Calculated properties

Within PBE, intermetallic AgCu$_{2}$Bi [F-43m] is found to have an average volume per atom of 18.1 A^3/atom.

Within PBE, the zirconium cobalt hydride ZrCo$_{2}$H$_{4}$ [I4$_{1}$/a] is found to have an average volume per atom of 7.6 A^3/atom.

Within MACE-MPA-0 (machine-learned potential), SnGe$_{3}$HfSiN$_{8}$ [Pm] is found to have an average volume per atom of 13.7 A^3/atom.

NaNO$_{2}$ (sodium nitrite) [Imm2] (-0.8% uniaxial strain along [010]) was studied in CHGNet 0.3.0 (machine-learned potential) (remark: doubtful: it relaxed to a cell whose proportions differ from the given one's by over 8%), where its average volume per atom equals 14.0 A^3/atom. As measured, unstrained NaNO2 (Imm2) has a volume of 13.00 Å³/atom (30 K, diffraction).